Calculated properties

Sr<sub>2</sub>WTiO<sub>6</sub> (space group C2/m), -0.8% strain applied along the [100] axis
functional: HSE
volume: 12 Å³/atom

Ta<sub>3</sub>Nb<sub>2</sub>C<sub>5</sub> (space group Immm)
functional: r²SCAN
volume: 11 Å³/atom

C<sub>18</sub>H<sub>12</sub>N<sub>4</sub> (space group P-1), external pressure of 1.5 GPa
functional: rVV10
volume: 10 Å³/atom
measured: C18H12N4 (P-1) at ambient pressure: volume 11.19 Å³/atom (295 K, diffraction)

Ga<sub>2</sub>B<sub>2</sub>As<sub>3</sub>Sb (space group P3m1), +1% equibiaxial strain in (10-10)
functional: PET-MAD-S 1.6 (machine-learned potential)
volume: 19 Å³/atom

A-type scandium oxide
functional: rigid-ion Morse (force field)
volume: 12 Å³/atom
measured: Sc2O3 (Ia-3): volume 11.92 Å³/atom (diffraction)

InHF<sub>2</sub> (space group P6<sub>3</sub>/mmc)
functional: Hartree-Fock
volume: 22 Å³/atom

iron(II,III) oxide (Fe<sub>3</sub>O<sub>4</sub>) (space group Cmcm)
functional: PET-OMat-S (machine-learned potential)
remark: not the ground state
volume: 10 Å³/atom
measured: Fe3O4 (Fd-3m): volume 10.53 Å³/atom (8 K, diffraction)

oxygen (O) (space group I4/mmm)
functional: r2SCAN+D4
volume: 10 Å³/atom

TaNi4Al5 (space group P4/mmm), +1.5% biaxial strain in the (001) plane
functional: r²SCAN
volume: 13 Å³/atom

Ca2AlBiO6 (space group R3)
functional: SCAN+rVV10
remark: doubtful
volume: 12 Å³/atom

CsKCu<sub>2</sub>C<sub>4</sub> (space group P4/mmm), +1% equibiaxial strain in (001)
functional: HSE
volume: 27 Å³/atom

Cd<sub>2</sub>SnSiAs<sub>4</sub> (space group Fmm2)
functional: r²SCAN
volume: 26 Å³/atom

SrGa4Ge3 (space group P4/mmm)
functional: MACE-MPA-0 (machine-learned potential)
remark: doubtful: it relaxed to a cell whose proportions differ from the given one's by over 8%
volume: 23 Å³/atom

La4Sc3InO12 (space group P-1)
functional: r²SCAN
volume: 14 Å³/atom

TaCo<sub>2</sub> (space group Fd-3m)
functional: EAM (force field)
volume: 13 Å³/atom
measured: volume 12.59 Å³/atom (diffraction)

TaCoSi (space group F-43m)
functional: r2SCAN+rVV10
volume: 15 Å³/atom